First-principles data

HfZrGe2O8 (I-4), under 5 GPa pressure by PBE0@PBE → calculated smallest direct gap 6.823 eV
SnSi2O6 (C2), -1.5% uniaxial deformation along [100] by r2SCAN+D3(BJ) → calculated smallest direct gap 4.003 eV
cubic ruthenium tetroxide, under 1 GPa pressure by HSE06@PBE → calculated smallest direct gap 3.632 eV
GeSiO4 (P-421m), on the lattice of SnSiO4 by HSE06@PBE → calculated smallest direct gap 2.507 eV
YTaBr7F (P1) by r2SCANh → calculated smallest direct gap 2.481 eV
NaNbO3 (sodium niobate) (Pna21) by DFT-LDA → calculated smallest direct gap 2.370 eV; vs experiment: NaNbO3 (Pbcm): smallest direct gap = 4.45 eV (295 K, spectroscopic ellipsometry)
GaAlN2 (R-3m) by GW (G0W0 from PBE) → calculated smallest direct gap 4.192 eV
Al4Sb3As (P-43m) by DFT (PBEsol) → calculated smallest direct gap 0.769 eV
SiGe (Pmma), -0.5% equibiaxial strain in (001) by HSE06@PBE → calculated smallest direct gap 1.183 eV
Mg2ZnHgSTe3 (Pmm2) by DFT (PBEsol) → calculated smallest direct gap 0.607 eV
Ge3Si3N8 (P-6), +3% biaxial strain in the (0001) plane, other dimensions held by PBE0@PBE → calculated smallest direct gap 4.655 eV
C (carbon) (Fd-3m), -1% uniaxial deformation along [001] by non-SCC DFTB (tight binding) → calculated smallest direct gap 7.517 eV; vs experiment: unstrained C (Fd-3m): smallest direct gap = 7.3 eV (ultraviolet reflectance with Kramers-Kronig analysis)
berndtite (tin disulfide) (P-3m1), -1% uniaxial deformation along [11-20] by GLLB-SC → calculated smallest direct gap 2.887 eV; vs experiment: unstrained SnS2 (CdI2 type (C6), P-3m1): smallest direct gap = 2.88 eV (direct transition, optical absorption)
rutile titanium dioxide (P42/mnm) by DFT (PBE) → calculated smallest direct gap 1.822 eV; vs experiment: smallest direct gap = 3.2 eV (rutile)
YScIn2Al2N6 (P3m1) by DFT (PBE) → calculated smallest direct gap 1.976 eV
MgS (magnesium sulfide) (P63mc) by B3LYP → calculated smallest direct gap 5.009 eV
B8N7P (Cm), -0.8% uniaxial deformation along [100] by GFN1-xTB (tight binding) → calculated smallest direct gap 4.236 eV
ZnO (zinc oxide) (F-43m), strained +1.8% in shear between [001] and [110] by GW (G0W0 from PBE) → calculated smallest direct gap 1.796 eV; vs experiment: unstrained ZnO (zinc blende, F-43m): band gap = 3.27 eV
Mg2Ge (magnesium germanide) (Fm-3m), same cell size and shape as Mg2Sn by GW (G0W0 from PBE) → calculated smallest direct gap 0.747 eV; vs experiment: unstrained Mg2Ge (Fm-3m): smallest direct gap = 1.64 eV
CsO3Cl (Pnma) by DFT (PBEsol) → calculated smallest direct gap 5.560 eV
Pb2ZrSnO6 (Pm), same cell size and shape as Pb2ZrTiO6 by HSE03 → calculated smallest direct gap 3.251 eV
Li2NbTaO6 (R3) by DFT (PBE) → calculated smallest direct gap 4.116 eV
CuF (P63mc) by HSE06 hybrid DFT → calculated smallest direct gap 2.328 eV
BaAg2Se2 (I4/mmm), +2% biaxial strain in the (001) plane by r2SCAN meta-GGA → calculated smallest direct gap 0.971 eV
carbon dioxide-V by DFT (PBEsol) → calculated smallest direct gap 7.993 eV
SnGeN2 (Ima2), under biaxial strain of +1.5% in the (001) plane, other dimensions fixed by HSE06@PBE → calculated smallest direct gap 2.131 eV
Ga3AlN4 (R-3m) by r2SCAN meta-GGA → calculated smallest direct gap 2.282 eV; vs experiment: Ga3AlN4 (alloy, P63mc): band gap = 3.95 eV (film, 106 nm, 300 K, spectroscopic ellipsometry)
cubic zirconia by GW (G0W0 from LDA) → calculated smallest direct gap 5.309 eV; vs experiment: ZrO2 (monoclinic, P21/c): smallest direct gap = 5.3 eV (electron energy loss spectroscopy)
Sc3BiO6 (R3), +1.5% uniaxial deformation along [0001] by GW (G0W0 from PBE) → calculated smallest direct gap 4.182 eV
gamma-silver sulfide iodide by WC → calculated smallest direct gap 0.742 eV; vs experiment: Ag3SI (α, Im-3m): optical gap = 1.47 eV (298 K, quenched, photoacoustic spectroscopy)
BaCdF4 (R-3m) by GLLB-SC → calculated smallest direct gap 7.938 eV
alpha-germanium monosulfide by HSE06@PBE → calculated smallest direct gap 1.815 eV; vs experiment: smallest direct gap = 1.59 eV (single crystal, 295 K, photoreflectance)